r2SCAN meta-GGA gives W2SnP (#99) a density of states within about 0.2 eV of the Fermi level of 0.515 states/eV per atom and a mean Fermi velocity of 4.010 10⁵ m/s.

r2SCAN+SOC predicts that NbTaWMo (#35) has a density of states within about 0.2 eV of the Fermi level of 0.690 states/eV per atom and a mean Fermi velocity of 5.668 10⁵ m/s.

AM05 predicts that SrPt3Cu2 (#191) (remark: doubtful) has a density of states within about 0.2 eV of the Fermi level of 0.538 states/eV per atom.

DFT-LDA predicts that CaAlNbIr2 (#119) has a density of states within about 0.2 eV of the Fermi level of 0.821 states/eV per atom.

MN12-L predicts that IrRhAgGa (#216) has a density of states within about 0.2 eV of the Fermi level of 0.834 states/eV per atom and a mean Fermi velocity of 4.333 10⁵ m/s.

r2SCAN-L gives Sc2TiS4 (Cmmm) (remark: doubtful: a missing or small moment may come from starting with too little spin, or none) a density of states within about 0.2 eV of the Fermi level of 0.704 states/eV per atom.

DFT (PBEsol) predicts that PdPtGe (F-43m) has a density of states within about 0.2 eV of the Fermi level of 0.497 states/eV per atom and a mean Fermi velocity of 5.926 10⁵ m/s.

DFT (PBEsol) gives Ni3Ge (#194) a density of states within about 0.2 eV of the Fermi level of 0.665 states/eV per atom.

r2SCAN meta-GGA predicts that MgCuZnCdSe4 (#82) (2 GPa) has a density of states within about 0.2 eV of the Fermi level of 0.656 states/eV per atom.

DFT-LDA predicts that Zr3Te (#223) (in the unit cell of Ti3Te) has a density of states within about 0.2 eV of the Fermi level of 1.186 states/eV per atom.

r2SCAN+rVV10 predicts that Mg6GaAl (#38) (remark: doubtful) has a density of states within about 0.2 eV of the Fermi level of 0.451 states/eV per atom.

AM05 gives VPd2 (#71) (-0.8% [001] uniaxial strain) a density of states within about 0.2 eV of the Fermi level of 0.819 states/eV per atom, a mean Fermi velocity of 4.064 10⁵ m/s, an energy relative to the unstrained cell of 0.653 meV/atom and a uniaxial stress, positive in tension of -1.845 GPa.

TM gives Ta2Pb (#139) (biaxially strained by -3.6% in the (110) plane, cell otherwise fixed) a density of states within about 0.2 eV of the Fermi level of 0.386 states/eV per atom, a mean Fermi velocity of 5.248 10⁵ m/s, an energy relative to the unstrained cell of 71.52 meV/atom and a mean in-plane stress, positive in tension of -18.02 GPa.

r2SCAN+SOC gives Hf4GaAlN2 (#187) a density of states within about 0.2 eV of the Fermi level of 0.300 states/eV per atom.

DFT (PBEsol) predicts that Ru2Ga3 (#139) (+0.75% [100] uniaxial strain) has a density of states within about 0.2 eV of the Fermi level of 0.412 states/eV per atom, an energy relative to the unstrained cell of 0.536 meV/atom and a uniaxial stress, positive in tension of 1.675 GPa.

HSE06 hybrid DFT gives Hf2TaNbGe2 (Immm) (+1.5% shear strain between [001] and [010]) a density of states within about 0.2 eV of the Fermi level of 0.327 states/eV per atom, an energy relative to the unstrained cell of 1.126 meV/atom and a shear stress of 1.319 GPa.

HSE06 hybrid DFT predicts that ScCo2Sn (#225) (5 GPa) has a density of states within about 0.2 eV of the Fermi level of 0.549 states/eV per atom, a spin polarisation near the Fermi level of -59.26 % and a largest spin moment on one atom of 1.747 μB. Measurements on ScCo2Sn (Fm-3m) at ambient pressure find an ordered moment of 0.55 μB (for Co, magnetization at 5 K).

DFT (PBEsol) gives ZrRuAg2 (#139) a density of states within about 0.2 eV of the Fermi level of 0.399 states/eV per atom, a mean Fermi velocity of 3.581 10⁵ m/s, a shear modulus (Hill average) of 61.23 GPa, a Young's modulus (Hill average) of 163.6 GPa, an elastic constant C11 of 226.4 GPa and an elastic constant C12 of 189.5 GPa.

HSE06 hybrid DFT gives Au2AgAl (#166) a density of states within about 0.2 eV of the Fermi level of 0.180 states/eV per atom and a mean Fermi velocity of 10.54 10⁵ m/s.

LAK predicts that Ag2HfAs2 (P-3m1) has a density of states within about 0.2 eV of the Fermi level of 0.066 states/eV per atom.

DFT-LDA predicts that Zn3Au4Sn (#229) has a density of states within about 0.2 eV of the Fermi level of 0.297 states/eV per atom.

AM05 predicts that TiTaWPt (P4mm) has a density of states within about 0.2 eV of the Fermi level of 0.682 states/eV per atom and a mean Fermi velocity of 3.802 10⁵ m/s.

r2SCAN+SOC predicts that La3YO (#221) (2 GPa) has a density of states within about 0.2 eV of the Fermi level of 0.765 states/eV per atom.

r2SCAN+SOC gives Au2In2B (#71) a density of states within about 0.2 eV of the Fermi level of 0.285 states/eV per atom.